Computed values

CoZnO3 [R-3], -0.5% uniaxial strain along [0001] | PW91 | largest spin moment on one atom: 0.658 μB
GaCoMnV [P-43m] | DFT (PBE) | largest spin moment on one atom: 0.690 μB
CrLiGe2O6 [C2/c] | PBE+U | largest spin moment on one atom: 2.920 μB [expt.: CrLiGe2O6 (P21/c): ordered moment 2.33 μB (for Cr)]
ZrMnO3 [R-3] | SCAN | largest spin moment on one atom: 4.490 μB
HgMnSSe [P3m1], external pressure of 2 GPa | DFT (PBE) | largest spin moment on one atom: 4.779 μB
Sr6Cr2Rh3O15 [R32] | PBE+U | largest spin moment on one atom: 2.790 μB
Rb5Fe2NiO6 [I-42d] | PBE+U | largest spin moment on one atom: 3.580 μB
RuLaBa2O6 [R-3] | DFT (PBEsol) | largest spin moment on one atom: 1.498 μB | energy relative to the P-1 structure: 0.08 meV/atom [expt.: RuLaBa2O6 (P-1): ordered moment 1.96 μB (powder, for Ru, neutron diffraction)]
NiCrCa2O5 [Ima2] | PBE+U | largest spin moment on one atom: 2.290 μB
CuRh2O4 [Fd-3m], at 9 GPa | DFT (PBEsol) | largest spin moment on one atom: 0.215 μB [expt.: CuRh2O4 (I41/amd): ordered moment 0.56 μB (for Cu, reduced by quantum fluctuations, at 4 K, by neutron diffraction, on a powder)]
α-MnSO4, alternating spin-up and spin-down (001) planes | DFT (PBEsol) | largest spin moment on one atom: 4.494 μB | energy relative to the ferromagnetic start: -24.21 meV per Mn atom [expt.: MnSO4 (Cmcm): ordered moment 4.8 μB (for Mn, 4.2 K, neutron powder diffraction)]
Ti2MgNiO6 [R3] | DFT (PBEsol) | largest spin moment on one atom: 1.488 μB